crystal; space group; case; theory; remark; result; experiment
La2GaAl; R3m, no. 160; -; HSE06+D3(BJ); -; computed band gap Eg 0.00 eV; -
NaZn2GaO4; I-42m, no. 121; biaxially strained by -1% in the (110) plane; r2SCAN; -; "lattice parameter along the a axis 4.833 angstrom; c-axis length 8.300 angstrom; ρ 4.925 g/cm³; nearest-neighbor distance averaged over all atoms 1.926 angstrom; smallest first-neighbour distance of zinc 1.978 angstrom; longest Zn bond length in the first coordination shell 1.984 angstrom"; -
LiO2 (lithium superoxide); P21/c, no. 14; -; PBEsol; -; cell volume per atom 9.7 Å3/atom; LiO2 (Fm-3m): volume = 8.59 Å³/atom (diffraction)
wurtzite gallium phosphide; -; biaxially strained by +1.2% in the (10-10) plane; LDA; -; computed band gap Eg 1.17 eV; GaP (P63mc): band gap = 2.19 eV (nanostructure, film, 10 K, photoluminescence excitation)
Rb2HfCl4Br2; I4/m; -; PBEsol; without LO-TO splitting; highest optical phonon frequency at Γ 308 cm⁻¹; -
Ni5PdB6; Cm, no. 8; -; PBEsol; -; "density of states within about 0.4 eV of the Fermi energy 0.311 states/eV per atom; G_Hill 74.09 GPa; Hill-averaged Young's modulus 198.2 GPa; ν_VRH 0.337; speed of sound (longitudinal, polycrystalline) 6.500 km/s; S-wave velocity of the polycrystalline material 3.220 km/s"; -
W2InGaO8; Imm2, no. 44; external pressure of 3 GPa; r2SCAN; -; "longest O bond length in the first coordination shell 2.173 angstrom; ΔV/V -1.322 %"; -
orthorhombic BeSiN2; Pna21; at 2.5 GPa; PBEsol; without LO-TO splitting; highest optical phonon frequency at Γ 938 cm⁻¹; -
Sn2Ge2SSe3; R3m; +1.5% uniaxial strain along [11-20]; r2SCAN; -; cell volume per atom 25.4 Å3/atom; -
high-temperature Ru2Ge3; -; external pressure of 3 GPa; HSE06; -; computed min. direct gap 0.756 eV; Ru2Ge3 (high-temperature, P-4c2) at ambient pressure: band gap = 0.34 eV (thermal gap)
Zn4AsPN6; Cm, no. 8; -; r2SCAN+D4; -; "mean electronic dielectric constant ε∞ 5.327; direction-averaged n(0) 2.308"; -
HfVCN; P-6m2, no. 187; -; PBEsol+DMFT; -; "largest long-lived d-shell local moment in the paramagnetic state 0.119 μB; largest instantaneous d-shell magnetic moment 1.739 μB; m*/m_band 1.202"; -
Sc6As2PSe3; C2/m, no. 12; +2.4% strain applied along the [100] axis; PBEsol; without LO-TO splitting; highest optical phonon frequency at Γ 309 cm⁻¹; -
Ti2Si; I4/mcm; -; MS1; -; cell volume per atom 15.5 Å3/atom; -
Zn2SSe; R3m, no. 160; -; MACE-MPA-0+D3(BJ) (machine-learned potential); -; cell volume per atom 21.1 Å3/atom; -
CaHOF; R3m, no. 160; biaxially strained by +1.6% in the (0001) plane; PBEsol; -; "energy difference ΔE with respect to the unstrained lattice 2.686 meV atom⁻¹; mean in-plane stress σ∥ (positive = tensile) 1.978 GPa"; -